SnTi2 (P63/mmc, No. 194), 12 GPa by r²SCAN (remark: doubtful: the average over energy may be far from the value at the Fermi level itself, and can even change the other way) => density of states N(E) averaged over approximately EF ± 0.2 eV 0.398 states/eV per atom
Au2RhSc (P4/mmm, No. 123), -1.5% strain applied along the [110] axis by PBEsol => minimum optical phonon frequency ω_min at the Γ point (imaginary modes negative) 98.11 cm-1
HgPbNa2Cl6 (R3, No. 146), +0.75% strain applied along the [1-100] axis by r²SCAN => strain-induced change in total energy 0.091 meV atom⁻¹, uniaxial stress (tension positive) 0.146 GPa
Sr3CaAu (Pm-3m) by r²SCAN => electron-phonon coupling constant λ 0.176, electronic MFP λe (T = 300 K) 13.69 nm
AlAgNaF6 (C2, No. 5) by PBEsol => minimum optical phonon frequency ω_min at the Γ point (imaginary modes negative) 57.36 cm-1
PbZrCaSrO6 (R3, No. 146), +1.6% strain applied along the [1-100] axis by GW (G0W0 from PBEsol) => calculated smallest valence-to-conduction band gap at the same k-point 3.642 eV
lanthanum orthotantalate (I41/a, No. 88) by r2SCAN+D3(BJ)-ATM => formation energy from the elements -3.53 eV per atom
ordered Rb0.75K0.25NaS (I4mm, No. 107) by r²SCAN => hole conductivity effective mass (directional harmonic mean) 1.470 m_e, maximum phonon frequency at Γ (simulation cell) 236.7 cm-1, energy relative to the composition-weighted average of KNaS and RbNaS in their P4/nmm forms 2.482 meV atom⁻¹
PbIn2I3Cl3 (P1, No. 1) by DSH => calculated energy band gap 2.76 eV
Sc2Ti3N4 (P-3m1) by HSE06 (remark: doubtful) => density of states N(E) averaged over approximately EF ± 0.2 eV 0.266 states/eV per atom
Au2Ni (I4/mmm, No. 139) by HSEsol (remark: without LO-TO splitting) => ω_max(Γ) 214 cm-1
niobium gallium carbide MAX phase (P63/mmc, No. 194) by vdW-DF2 => formation energy from the elements -0.46 eV per atom
CuRh3Al4 (Im-3m) by PBEsol => bulk modulus 191 GPa
zinc blende beryllia, 2 GPa by PBEsol => calculated energy band gap 6.73 eV; vs experimental value: BeO (wurtzite, P63mc) at ambient pressure: band gap 10.6 eV
Ca4N2HBr (R-3m) by HSE06 => calculated smallest valence-to-conduction band gap at the same k-point 3.251 eV
Pt2Mo-type Ni2V (Immm, No. 71), [001] axis strained by +3%, remaining dimensions unchanged by PBEsol => minimum optical phonon frequency ω_min at the Γ point (imaginary modes negative) 187.1 cm-1
Ga2Ti6O (Fm-3m, No. 225) by LDA (remark: doubtful: it includes the strain energy of another functional's geometry) => formation energy from the elements -1.01 eV per atom
ordered In0.2Al0.8Sb (Imm2, No. 44) by AM05 (remark: doubtful: it includes the strain energy of another functional's geometry) => formation energy from the elements -0.08 eV per atom
Sr2GeN2F2 (P-3m1, No. 164) by r2SCAN+D3(BJ) => formation energy from the elements -1.99 eV per atom
beta-dimagnesium silicide, -1% (111) biaxial strain by r²SCAN => strain-induced change in total energy 1.926 meV atom⁻¹, average in-plane stress (tensile positive) -1.488 GPa
LuZrZnCd (I4/mmm) by r²SCAN => minimum optical phonon frequency ω_min at the Γ point (imaginary modes negative) 75.52 cm-1
Al4TaSc (F-43m, No. 216) by vdW-DF-cx => density of states N(E) averaged over approximately EF ± 0.2 eV 0.278 states/eV per atom, G_VRH 96.67 GPa, E_VRH 229.4 GPa, c11 261.0 GPa, c12 52.56 GPa, c44 91.95 GPa
AlRhCaSi2 (I-4m2, No. 119) by mBEEF => density of states N(E) averaged over approximately EF ± 0.2 eV 0.280 states/eV per atom
SnAg2 (Cmcm, No. 63) by r²SCAN => lattice parameter a 8.898 Å, b-axis length 5.111 Å, cell length c 5.217 Å, theoretical density 9.363 g/cm3, mean nearest-neighbor separation 2.917 Å, average bond length from Sn to its 12 closest atoms 3.050 Å